{"formula": "Hg6PAs3", "sg": "R-3m", "xc": "DFT (PBEsol)", "remark": "doubtful", "average volume per atom [A^3/atom]": 25.8}
{"formula": "Pt4GeSi3", "sg": "Pm", "xc": "DFT (PBE)", "average volume per atom [A^3/atom]": 15.9}
{"formula": "NaMnO2", "sg": "P-1", "case": "+1% uniaxial strain along [001]", "xc": "PET-OMat-S (machine-learned potential)", "average volume per atom [A^3/atom]": 11.4, "experiment": "unstrained NaMnO2 (C2/m): volume 10.70 Å³/atom (diffraction)"}
{"formula": "LuLaRu6Si4", "sg": "P6/mmm", "case": "(0001)-plane biaxial strain: -1%", "xc": "r2SCAN meta-GGA", "average volume per atom [A^3/atom]": 16.0}
{"formula": "Cd2AsI", "sg": "R3m", "xc": "PBE+D3(BJ)", "average volume per atom [A^3/atom]": 33.0}
{"formula": "VTaC2", "sg": "P-6", "case": "-1.2% biaxial strain in the (11-20) plane", "xc": "DFT (PBE)", "average volume per atom [A^3/atom]": 10.9}
{"formula": "SnMoS2Se2", "sg": "R3m", "xc": "rev-vdW-DF2", "average volume per atom [A^3/atom]": 21.9}
{"formula": "Al6NP3Sb2", "sg": "P3m1", "case": "under 4.5 GPa", "xc": "PET-OMAD-S (machine-learned potential)", "average volume per atom [A^3/atom]": 20.0}